Task: estimate the PET-OMat-S (machine-learned potential) result for YGaN2 (P3m1) (-1.2% biaxial strain in the (0001) plane).
Answer: V/N 15 Å³/atom

Q: What does PBEsol give for Sn3GeSi2N8 (#6) (+1.2% biaxial strain parallel to (001))?
A: The V/N is 14 Å³/atom.

Task: estimate the SevenNet-0 (machine-learned potential) result for ordered Sn0.125Si0.875C (#8).
Answer: V/N 11 Å³/atom

Task: estimate the PBE result for Sr2HfTiO6 (I4/m).
Answer: V/N 13 Å³/atom

Q: What does PBE give for In2ScAlO6 (#123)?
A: The V/N is 12 Å³/atom.

Task: estimate the PBEsol result for C11b Zr2Pd.
Answer: V/N 19 Å³/atom
When it is measured, the volume is 19.87 Å³/atom (diffraction).

Task: estimate the PBE+D4 result for MgAl3 (#65) (-1.5% biaxial strain parallel to (001)).
Answer: V/N 17 Å³/atom

Task: estimate the r2SCAN result for ZrTiSe4 (P2/c).
Answer: V/N 25 Å³/atom
In the lab, ZrTiSe4 (P2/m) shows a volume of 23.13 Å³/atom (diffraction).

Task: estimate the PET-OMat-S (machine-learned potential) result for omega-Zr.
Answer: V/N 23 Å³/atom
In experiments on Zr (Im-3m), the volume is 23.72 Å³/atom (diffraction).

Q: What does PBE give for BiInN2 (P4/mmm)?
A: The V/N is 15 Å³/atom.

Task: estimate the revPBE result for In6AlN5As2 (#160).
Answer: V/N 19 Å³/atom

Q: What does PBEsol give for SnSbF (#187)?
A: The V/N is 20 Å³/atom.

Q: What does PBE give for TlAlF4 (#140)?
A: The V/N is 15 Å³/atom.
In the lab, TlAlF4 (I4/mcm) shows a volume of 14.11 Å³/atom (diffraction).

Q: What does PET-OMat-S (machine-learned potential) give for GeTi3Se8 (#115) (under an applied pressure of 1 GPa)?
A: The V/N is 22 Å³/atom.

Q: What does PET-OMAD-S (machine-learned potential) give for ilmenite-type NaNbO3 (R-3)?
A: The V/N is 13 Å³/atom.
Experiment gives NaNbO3 (R-3) a volume of 12.83 Å³/atom (diffraction).

Task: estimate the PBEsol result for GaBP2 (P3m1) (+1% biaxial strain in the (0001) plane).
Answer: V/N 16 Å³/atom

Q: What does PBEsol give for HfNb3O8 (#166)?
A: The V/N is 10 Å³/atom.

Task: estimate the WC result for Mo3Ti4N7 (#12).
Answer: V/N 10 Å³/atom

Task: estimate the PET-OMat-S (machine-learned potential) result for RhCo3 (#187) (+1.2% uniaxial strain parallel to [0001]).
Answer: V/N 12 Å³/atom

Task: estimate the PBE result for PbZrO3 (Amm2).
Answer: V/N 15 Å³/atom
Experiment gives it a volume of 14.36 Å³/atom (diffraction).

Task: estimate the MEAM (force field) result for Ti3Ni3Al2 (Pm) (-1% uniaxial strain along [001]).
Answer: V/N 14 Å³/atom

Task: estimate the MACE-MPA-0+D3(BJ) (machine-learned potential) result for LaPb2NbO6 (Amm2) (+0.75% biaxial strain in the (001) plane).
Answer: V/N 18 Å³/atom

Q: What does LDA give for NbTi3C4 (#166) (-2% biaxial strain parallel to (0001))?
A: The V/N is 10 Å³/atom.

Q: What does rev-vdW-DF2 give for cubic perovskite BaMoO3 (#221)?
A: The V/N is 13 Å³/atom.